Crystal, Space group, Case, observed, Theory, Result
Al3 Ni4 Ti1, Im-3m, -, -, DFT (PBEsol), Hill-averaged Poisson ratio 0.305; polycrystalline P-wave velocity 6.692 km/s; S-wave velocity of the polycrystalline material 3.546 km/s; Debye temperature ΘD from the average sound velocity 513.9 K
Cu3 Pt1, Pm-3m, -, -, DFT (PBEsol), Hill-averaged Poisson ratio 0.357; polycrystalline P-wave velocity 4.645 km/s; S-wave velocity of the polycrystalline material 2.189 km/s; Debye temperature ΘD from the average sound velocity 317.3 K
cubic ScN, -, -, Debye temperature = 721 K, DFT (PBEsol), Hill-averaged Poisson ratio 0.191; polycrystalline P-wave velocity 9.978 km/s; S-wave velocity of the polycrystalline material 6.165 km/s; Debye temperature ΘD from the average sound velocity 905.2 K
rock-salt MgSe, Fm-3m, -, -, r2SCAN meta-GGA, Hill-averaged Poisson ratio 0.217; polycrystalline P-wave velocity 5.560 km/s; S-wave velocity of the polycrystalline material 3.342 km/s; Debye temperature ΘD from the average sound velocity 402.8 K
C, Fd-3m, -, "Poisson's ratio = 0.07 (diamond, indenter), hardness = 8000 kgf/mm² (diamond), longitudinal speed of sound = 17.5 km/s (diamond), transverse speed of sound = 12.304 km/s (cubic, 0 K), Debye temperature = 2230 K (diamond, limit as T approaches 0 K)", DFT (PBEsol), Hill-averaged Poisson ratio 0.079; empirical-model Hv 79.64 GPa; polycrystalline P-wave velocity 18.03 km/s; S-wave velocity of the polycrystalline material 12.19 km/s; Debye temperature ΘD from the average sound velocity 2227 K
cubic HfO2, Fm-3m, -, "HfO2 (P21/c): Debye temperature = 484 K (polycrystal, from elastic constants, from sonic-resonance elastic moduli); HfO2 (phase not stated): Poisson's ratio = 0.25 (bulk value)", LAK, Hill-averaged Poisson ratio 0.305; polycrystalline P-wave velocity 6.305 km/s; S-wave velocity of the polycrystalline material 3.337 km/s; Debye temperature ΘD from the average sound velocity 501.2 K
galena (PbS), Fm-3m, -, "Poisson's ratio = 0.27 (295 K, Voigt-Reuss-Hill average of measured elastic constants), longitudinal speed of sound = 3460 m/s (NaCl type), transverse speed of sound = 1900 m/s (300 K, ultrasonic pulse-echo), Debye temperature = 227 K (200 K, calorimetric)", DFT (PBE), Hill-averaged Poisson ratio 0.260; polycrystalline P-wave velocity 3.571 km/s; S-wave velocity of the polycrystalline material 2.034 km/s; Debye temperature ΘD from the average sound velocity 224.0 K
cubic PbTiO3, -, -, "PbTiO3 (phase not stated): Poisson's ratio = 0.2 (approximate, ceramic with PbTiO3 main phase); PbTiO3 (P4mm): Debye temperature = 337 K (polycrystal, calorimetric, specific heat)", r2SCAN meta-GGA, Hill-averaged Poisson ratio 0.271; polycrystalline P-wave velocity 6.394 km/s; S-wave velocity of the polycrystalline material 3.586 km/s; Debye temperature ΘD from the average sound velocity 517.2 K
Ga4Sb3P, P-43m, -, -, DFT (PBEsol), Hill-averaged Poisson ratio 0.252; empirical-model Hv 5.154 GPa; polycrystalline P-wave velocity 4.391 km/s; S-wave velocity of the polycrystalline material 2.527 km/s; Debye temperature ΘD from the average sound velocity 281.2 K
perovskite KMgF3, Pm-3m, -, "Poisson's ratio = 0.233 (perovskite, single crystal, 293 K, Hill average of single-crystal constants, ultrasonic pulse), longitudinal speed of sound = 6.683 km/s (cubic perovskite, 298 K, Hill average of single-crystal elastic constants, ultrasonic pulse), transverse speed of sound = 3.934 km/s (perovskite, single crystal, 293 K, Hill average of single-crystal constants, ultrasonic pulse), Debye temperature = 547 K (295 K, from elastic constants, from the room-temperature average sound velocity listed by Poirier)", r2SCAN meta-GGA, Hill-averaged Poisson ratio 0.231; polycrystalline P-wave velocity 6.893 km/s; S-wave velocity of the polycrystalline material 4.078 km/s; Debye temperature ΘD from the average sound velocity 579.2 K
Ge1 Si7, P-43m, -, -, DFT (PBEsol), Hill-averaged Poisson ratio 0.228; empirical-model Hv 9.100 GPa; polycrystalline P-wave velocity 7.890 km/s; S-wave velocity of the polycrystalline material 4.685 km/s; Debye temperature ΘD from the average sound velocity 565.7 K
Al1 O2 Rb1, Fd-3m, fixed CsAlO2 cell, -, DFT-LDA, Hill-averaged Poisson ratio 0.307; polycrystalline P-wave velocity 6.243 km/s; S-wave velocity of the polycrystalline material 3.294 km/s; Debye temperature ΘD from the average sound velocity 433.5 K
Ba2 O6 Ta1 Ti1, Fm-3m, -, -, DFT (PBEsol), Hill-averaged Poisson ratio 0.252; polycrystalline P-wave velocity 6.532 km/s; S-wave velocity of the polycrystalline material 3.761 km/s; Debye temperature ΘD from the average sound velocity 526.5 K
cubic SrTiO3, Pm-3m, -, "Poisson's ratio = 0.24, longitudinal speed of sound = 8.03 km/s (perovskite, isotropic aggregate), transverse speed of sound = 4.77 km/s (perovskite, isotropic aggregate), Debye temperature = 515 K (from heat capacity below 9 K, on a single crystal)", DFT (PBEsol), Hill-averaged Poisson ratio 0.238; polycrystalline P-wave velocity 8.137 km/s; S-wave velocity of the polycrystalline material 4.773 km/s; Debye temperature ΘD from the average sound velocity 691.5 K
FeSi-type RuSi, P213, -, -, DFT-LDA, Hill-averaged Poisson ratio 0.290; polycrystalline P-wave velocity 6.819 km/s; S-wave velocity of the polycrystalline material 3.711 km/s; Debye temperature ΘD from the average sound velocity 527.3 K
sphalerite-type CdSe, -, -, "CdSe (P63mc): Poisson's ratio = 0.37, longitudinal speed of sound = 3.86 km/s (single crystal, 300 K, piezoelectrically active mode), Debye temperature = 181 K; CdSe (hexagonal, class 6mm, P63mc): transverse speed of sound = 1540 m/s (piezoelectrically stiffened shear mode v4D)", DFT-LDA, Hill-averaged Poisson ratio 0.372; polycrystalline P-wave velocity 3.705 km/s; S-wave velocity of the polycrystalline material 1.673 km/s; Debye temperature ΘD from the average sound velocity 186.5 K